When Ta2WC3 [C2/m] is calculated with GGA-PBEsol, the mean atomic volume is 10.7 Å^3/atom.

We ran SevenNet-0 (machine-learned potential) on cubic perovskite CaHfO3 [Pm-3m] and found that its mean atomic volume is 13.8 Å^3/atom.

We ran MACE-MPA-0+D3(BJ) (machine-learned potential) on monoclinic GeO$_{6}$Si$_{2}$ [C2, No. 5] and found that its mean atomic volume is 13.0 Å^3/atom.

We ran GGA-PBE on tetragonal potassium chlorostannate (ε$_{biax}$ = +2.4% in the (001) plane) and found that its mean atomic volume is 31.2 Å^3/atom. In the lab, unstrained K2SnCl6 (P4/mnc) shows a volume of 27.61 Å³/atom (diffraction).

We ran PET-MAD-S 1.6 (machine-learned potential) on Pb2CdSeTe2 [I4mm] (+3% biaxial strain in the (001) plane) and found that its mean atomic volume is 32.4 Å^3/atom.

We ran SevenNet-l3i5 (machine-learned potential) on hexagonal CaPt$_{5}$ [P6/mmm, No. 191] and found that its mean atomic volume is 18.6 Å^3/atom.

We ran PET-MAD-S 1.6 (machine-learned potential) on orthorhombic HfNbSi$_{4}$Ti$_{2}$ [Pmmm, No. 47] (external pressure of 10 GPa) and found that its mean atomic volume is 14.5 Å^3/atom.

We ran rev-vdW-DF2 on hexagonal BN (boron nitride) [P-6m2, No. 187] (ε$_{biax}$ = -1.6% in the (0001) plane) and found that its mean atomic volume is 8.6 Å^3/atom. Experiment gives unstrained BN (F-43m) a volume of 5.91 Å³/atom (diffraction).

We ran MACE-MPA-0 (machine-learned potential) on L12 Fe3Ni [Pm-3m] (+0.5% uniaxial strain along [001]) and found that its mean atomic volume is 11.6 Å^3/atom.

When cubic PtGe (platinum monogermanide) [F-43m, No. 216] (external pressure of 4 GPa) is calculated with GGA-PBEsol, the mean atomic volume is 20.7 Å^3/atom. In the lab, PtGe (Pnma) at ambient pressure shows a volume of 16.14 Å³/atom (diffraction).

When tetragonal BaTiO3 [P4mm] (-3.6% biaxial strain in the (001) plane) is calculated with rigid-ion Morse (force field) (remark: doubtful: it relaxed to a cell whose proportions differ from the given one's by over 8%), the mean atomic volume is 12.5 Å^3/atom. In experiments on unstrained BaTiO3 (P4mm), the volume is 12.85 Å³/atom (diffraction).

We ran GGA-PBEsol on Pt [Fm-3m] (at 6 GPa) and found that its mean atomic volume is 14.7 Å^3/atom. Experiment gives Pt (Fm-3m) at ambient pressure a volume of 15.09 Å³/atom (diffraction).

We ran PBE+D3(BJ) on trigonal Mo$_{2}$NbS$_{8}$W [P3m1, No. 156] (uniaxial [1-100] strain of +1.5%) and found that its mean atomic volume is 17.8 Å^3/atom.

We ran Tersoff (force field) on zincite (zinc monoxide) (ε$_{biax}$ = -3% in the (0001) plane) and found that its mean atomic volume is 11.4 Å^3/atom. Measurements on unstrained ZnO (P63mc) find a volume of 11.90 Å³/atom (298 K, diffraction).

When GaAlBN3 [P3m1] is calculated with GGA-PBE, the mean atomic volume is 9.5 Å^3/atom.

We ran PET-OMat-S (machine-learned potential) on In2AlGaP4 [Pm] and found that its mean atomic volume is 23.5 Å^3/atom.

We ran GGA-PBE on orthorhombic F$_{3}$N$_{3}$Pb$_{2}$Zr$_{2}$ [Pmmm, No. 47] (external pressure of 10 GPa) and found that its mean atomic volume is 14.3 Å^3/atom.

When SnPbSi6 [R3m] (-1% biaxial strain in the (0001) plane) is calculated with GFN1-xTB (tight binding), the mean atomic volume is 24.3 Å^3/atom.

We ran GGA-PBEsol on trigonal Ag$_{2}$Au$_{3}$Pd$_{4}$Sn$_{3}$ [P-3m1, No. 164] (ε$_{biax}$ = +1.2% in the (11-20) plane) and found that its mean atomic volume is 17.3 Å^3/atom.

We ran PET-OMat-S+D3(BJ) (machine-learned potential) on orthorhombic Ta$_{2}$O$_{5}$ (ditantalum pentoxide) [Cmmm, No. 65] (uniaxial [001] strain of -2.4%) and found that its mean atomic volume is 13.7 Å^3/atom. In the lab, unstrained Ta2O5 (Pmmm) shows a volume of 12.73 Å³/atom (diffraction).

When Li3Ga [Fm-3m] is calculated with GGA-PBEsol (remark: doubtful), the mean atomic volume is 15.5 Å^3/atom.

When cubic PbTiO3 [Pm-3m] (started as Pm-3m) is calculated with BLYP, the mean atomic volume is 12.8 Å^3/atom. Experimentally, PbTiO3 (P4mm) has a volume of 12.63 Å³/atom (diffraction).

We ran GGA-PBEsol on monoclinic ordered Ga$_{0.25}$Al$_{0.75}$N [Cm, No. 8] (ε$_{biax}$ = -2.25% in the (001) plane) and found that its mean atomic volume is 10.4 Å^3/atom.

When hexagonal CoSe (cobalt monoselenide) [P6$_{3}$/mmc, No. 194] (external pressure of 4 GPa) is calculated with GGA-PBEsol, the mean atomic volume is 13.6 Å^3/atom. Measurements on CoSe (P63/mmc) at ambient pressure find a volume of 15.12 Å³/atom (diffraction).